Calculations on Ti₈BC₇ (Fm-3m) with r²SCAN yield a V/N of 10.3 Å³ per atom.

With GGA-PBEsol, we obtain for AgCu7P8N16 (I-4) a V/N of 9.7 Å³ per atom.

Calculations on Mo₁₁Ta₅ (Pm) with r²SCAN yield a V/N of 16.3 Å³ per atom.

With r²SCAN, we obtain for AlBa₃As₃ (Cmce) a V/N of 32.9 Å³ per atom. When AlBa3As3 (Cmce) is measured, the volume is 32.33 Å³/atom (200 K, diffraction).

Calculations on AlGaSe₃ (Cc) with r²SCAN yield a V/N of 25.2 Å³ per atom.

Calculations on Ga₈Ir₃Dy₃ (Immm) with r²SCAN yield a V/N of 17.8 Å³ per atom.

Calculations on BiLuO₄ (P4/nbm) with HSE yield a V/N of 12.6 Å³ per atom.

Calculations on YNiBC (P4/nmm) with r²SCAN yield a V/N of 12.0 Å³ per atom.

With r²SCAN, we obtain for NiCu₃O₆ (Cmmm) a V/N of 9.7 Å³ per atom.

Calculations on Al2GeTe (I-42d) with r2SCAN+rVV10 yield a V/N of 26.5 Å³ per atom.

With r²SCAN, we obtain for Nb₅HfC₄ (C2/m) a V/N of 13.4 Å³ per atom.

Calculations on MnSn(BO3)2 (R-3) with HSE yield a V/N of 10.1 Å³ per atom. As measured, it has a volume of 10.15 Å³/atom (diffraction).